{"formula": "LaScO₃", "sg": "No. 156", "expt.": "LaScO3 (Pnma): band gap 6.0 eV (onset of optical conductivity)", "xc": "WC", "calculated band gap [eV]": 3.5}
{"formula": "HfCo₂NiSi₄", "sg": "No. 6", "xc": "DFT (r2SCAN)", "density of states within about 0.2 eV of the Fermi level [states/eV per atom]": 0.431}
{"formula": "PbHgTe₂", "sg": "No. 156", "xc": "SevenNet-l3i5 (machine-learned potential)", "elastic constant C44 [GPa]": 0.75, "Poisson's ratio (Hill average)": 0.434}
{"formula": "Sr₂ZrTiO₆", "sg": "No. 123", "xc": "MACE-MPA-0 (machine-learned potential)", "volume [Å³ per atom]": 13}